ZrCoNiAl [F-43m] was studied in r²SCAN, where its bulk modulus equals 158 GPa. stannous phosphite [Cmce, No. 64] was studied in r²SCAN, where its bulk modulus equals 14 GPa. 3R-CuO2Rh was studied in r2SCAN+U, where its volume equals 11.7 Å³ per atom. As measured, it has a volume of 11.71 Å³/atom (diffraction). Within r2SCAN+rVV10, C6Ge2Hf2Ta5 [R-3m, No. 166] is found to have a density of 12.76 g/cm³, a cohesive energy of 8.00 eV/atom and a states at Fermi level of 0.259 per eV per atom. FeCoAlSi [F-43m] was studied in r²SCAN, where its density equals 6.60 g/cm³, its energy above competing phases equals 20 meV/atom, its cohesive energy equals 4.81 eV/atom and its states at Fermi level equals 0.21 per eV per atom. Within r²SCAN, Hf3InNi4Sn3Ta [P-42m, No. 111] is found to have a formation energy of -0.53 eV per atom. CePd6Rh [P4/mmm, No. 123] was studied in r²SCAN, where its formation energy equals -0.39 eV per atom. Within r²SCAN, LiScTe2 [R-3m, No. 166] is found to have a theoretical band gap of 0.84 eV. Within PBEsol, Sb3Ti5Zn [P63/mcm, No. 193] is found to have a density of 7.17 g/cm³, an energy above competing phases of -62 meV/atom and a states at Fermi level of 0.53 per eV per atom. Within r2SCAN+rVV10, AsCs2Se2 [P21/c, No. 14] is found to have a density of 4.10 g/cm³, an energy above competing phases of 16 meV/atom and a cohesive energy of 3.03 eV/atom. the CePt3 (111) surface [Pm-3m, No. 221] was studied in RPBE, where its adsorption energy of O by RPBE equals 0.48 eV, its adsorption energy of CO by RPBE equals -1.22 eV and its adsorption energy of O less that of CO by RPBE equals 1.70 eV. Within r2SCAN+rVV10, the AgAsMoO6 (010) surface [Pna21, No. 33] is found to have a semilocal ionisation energy of 7.72 eV and a semilocal electron affinity of 5.65 eV.